[PBEsol] TaBa2NO3 (Cmcm, No. 63): formation energy from the elements = -2.59 eV atom⁻¹
[PBEsol] WTiCAs (P-6m2, No. 187): formation energy from the elements = -0.56 eV atom⁻¹
[PBEsol+D3] AuGe2SiP4 (Fmm2, No. 42) (remark: doubtful: it includes the strain energy of another functional's geometry): formation energy from the elements = -0.04 eV atom⁻¹
[WC] HfPd (Cmcm): formation energy from the elements = -0.69 eV atom⁻¹; vs experiment: formation enthalpy -134.8 kJ/mol (high-temperature mixing calorimetry at 1400 K)
[r²SCAN+rVV10] CaSr5Ge2O2 (I4/mmm, No. 139): formation energy from the elements = -1.64 eV atom⁻¹
[r2SCAN] HfY2P3 (I4/mmm, No. 139) (remark: doubtful: two programs disagree under PBEsol): formation energy from the elements = -1.69 eV atom⁻¹
[r2SCAN] TiZrTa2N4 (Cmmm, No. 65): formation energy from the elements = -1.49 eV atom⁻¹
[MACE-MPA-0 (machine-learned potential)] ScPtPd2 (P4/mmm): formation energy from the elements = -0.92 eV atom⁻¹
[PBEsol] Ag2Ba2SeTeF2 (P4mm, No. 99): formation energy from the elements = -2.02 eV atom⁻¹
[PET-OMAD-S (machine-learned potential)] Ti2Ir2BiSb (P-4m2): formation energy from the elements = -0.60 eV atom⁻¹
[r2SCAN] Co4MnSc (F-43m, No. 216): formation energy from the elements = -0.27 eV atom⁻¹
[r²SCAN+D3(BJ)-ATM+SOC] TiTeHBr (R3m, No. 160): formation energy from the elements = -0.93 eV atom⁻¹